Calculated properties

silver(I) carbonate (Ag2CO3) [C2/m] by PBE -> hole conductivity effective mass (directional harmonic mean) 1.385 m_0
Ga4Al2P5As [Cm], ε_biax = +1% in the (001) plane by RPBE -> average volume per atom 22 Å³/atom
RhCu [R-3m] by MACE-MPA-0 (machine-learned potential) -> average volume per atom 13 Å³/atom
LuScAl2O6 [P4/mmm] by PBEsol+U -> average volume per atom 10 Å³/atom
marcasite-type osmium diphosphide, under uniaxial strain of +0.8% in the [010] direction by PBE (remark: doubtful) -> mean clamped-ion dielectric constant 18.18, n_∞ (orientational average) 4.264
LiGaF4 [R-3m] by PBE -> wavenumber of the lowest-lying optical phonon at the Brillouin zone centre (negative if imaginary) -82.97 cm⁻¹
ScIn2BN4 [P3m1] by LDA -> average volume per atom 13 Å³/atom
CaMgTe2 [P3m1], +1.2% biaxial strain in the (0001) plane by PBEsol (remark: without LO-TO splitting) -> highest optical phonon frequency at Γ 239 cm⁻¹
TaAg [Cmmm] by PBE -> near-Fermi-level density of states (DOS, window half-width ≈ 0.2 eV) 0.686 states/eV per atom, mean Fermi velocity ⟨v_F⟩ 5.595 10⁵ m/s
TiSnSi2O8 [Immm] by PBE -> formation enthalpy -2.3 eV atom⁻¹
wurtzite boron phosphide by r2SCAN+D4 -> average volume per atom 12 Å³/atom; vs experiment: BP (F-43m): volume = 11.68 Å³/atom (diffraction)
Na3Li4VO6 [R3] by PBE+U -> unit-cell parameter a 5.670 Å, c lattice constant 17.13 Å
half-Heusler yttrium platinum antimonide by GW (G0W0@LDA) -> calculated energy band gap 0.7 eV; vs experiment: band gap = 0.16 eV (high-temperature resistivity)
zinc-blende GaAs [F-43m], +1.6% uniaxial strain along [110] by PBE -> average volume per atom 24 Å³/atom; vs experiment: unstrained GaAs (F-43m): volume = 22.59 Å³/atom (diffraction)
Ti2Nb3N5 [P-6m2] by LDA -> near-Fermi-level density of states (DOS, window half-width ≈ 0.2 eV) 0.486 states/eV per atom
VAsCl [Amm2] by PBE+D3(BJ) -> average volume per atom 18 Å³/atom